Compound; Space group; System; Functional; Remark; Result; measured
SnGaIr₂Fe₄; P4̄m2; -; PBEsol+SOC; -; "density of states within about 0.2 eV of the Fermi level 0.638 states/eV per atom; largest spin moment on one atom 2.854 μB; largest orbital moment on one atom, in size 0.081 μB"; -
C₁₆H₄F₁₀N₄; P1̄; at 1 GPa; rVV10; doubtful; hole mass (harmonic mean over directions) 2.468 m_e; -
V₂CrCN₂; Fmmm; biaxially strained by +0.5% in the (001) plane; DFT-r2SCAN; doubtful; magnetic moment 0.00 μB per atom; -
C5H6IN3O2; P212121; at 2 GPa; rVV10; -; volume 10.8 Å³ per atom; C5H6IN3O2 (P212121) at ambient pressure: volume = 12.28 Å³/atom (173 K, diffraction)
MnMgCl₆; P312; -; mTASK; doubtful; hole mass (harmonic mean over directions) 1.593 m_e; -
AuCr₂Se₄; Fd3̄m; parallel spins; DFT (LDA); -; calculated band gap 0.00 eV; -
C₁₄H₁₀; P2₁; at 3 GPa; non-SCC DFTB+LJ (tight binding); doubtful; electron effective mass 7.52 electron masses; -
Ag₂Se₃; Fdd2; -; DFT-PBEsol; -; "density 6.286 g/cm³; mean distance to the nearest neighbour 2.495 Å; lattice constant a 12.48 Å; lattice constant b 17.82 Å; lattice constant c 4.303 Å; mean distance from the Se site to its first shell of neighbours 2.439 Å"; -
TaSbRh₆; P4/mmm; uniaxial strain ε = -1.2% along [110]; MACE-MPA-0 (machine-learned potential); -; volume 15.0 Å³ per atom; -
Ge7C; P-43m; -; DFT-r2SCAN; -; volume 19.8 Å³ per atom; -
Zr12In2BiPb; Fm-3; -; DFT-r2SCAN; doubtful: the average over energy may be far from the value at the Fermi level itself, and can even change the other way; density of states within about 0.4 eV of the Fermi level 1.152 states/eV per atom; -
triiron aluminide; Fm3̄m; -; optB88-vdW; -; "density of states within about 0.2 eV of the Fermi level 0.879 states/eV per atom; mean Fermi velocity 2.476 10⁵ m/s; spin polarisation near the Fermi level -44.62 %; largest spin moment on one atom 2.306 μB"; ordered moment = 1.46 μB (D03, for Fe, 298 K, A site, neutron diffraction)
Al₂In₄Y₃; C2/m; -; DFT-HSE06; -; formation energy -0.53 eV per atom; -
Al₃In₂As₃Sb₂; Imm2; biaxially strained by +0.5% in the (001) plane; PBE0; -; calculated band gap 1.68 eV; -
ReSnS₂Se₂; P3̄m1; -; rev-vdW-DF2; -; formation energy -0.21 eV per atom; -
manganese disulfide; P6₃mc; -; rev-vdW-DF2; -; magnetic moment 0.95 μB per atom; -